orthorhombic nickel monosilicide (space group No. 59) by MS2 → volume 11 Å^3/atom [expt.: NiSi (Pnma): volume 12.15 Å³/atom (diffraction)]
SiZrO4 (space group I-4m2), -1.2% biaxial strain in the (001) plane by DFT (PBE) → lattice parameter a 3.708 Å, c 10.07 Å, density 4.396 g cm⁻³, average nearest-neighbor distance 1.840 Å, min. O–1NN distance 1.760 Å, maximum first-shell bond length around oxygen 1.879 Å [expt.: unstrained SiZrO4 (zircon, I41/amd): density 4.56 g/cm³]
monoclinic Ga4B2N3Sb3 (space group No. 8) by PET-MAD-S 1.6 (machine-learned potential) → lowest optical phonon frequency at Γ (imaginary shown as negative) -60.63 cm⁻¹
trigonal PbAlGeH (space group No. 156), +3% uniaxial strain along [0001] by DFT-LDA → volume 18 Å^3/atom
Mn3Sn (space group P63/mmc), no spin by LAK → volume 14 Å^3/atom
trigonal MoReS3Te (space group No. 156) by PBE+D3(BJ) → volume 19 Å^3/atom
tetragonal BST50 (space group No. 123), -0.5% uniaxial strain along [001] by DFT (PBE) → E_strain 0.237 meV per atom, uniaxial tensile stress (negative in compression) -1.250 GPa
wurtzite aluminum antimonide (space group No. 186), +2.25% biaxial strain in the (0001) plane, other dimensions held by DFT-LDA → average nearest-neighbor distance 2.685 Å, min. Sb–1NN distance 2.685 Å, maximum first-shell bond length around antimony 2.696 Å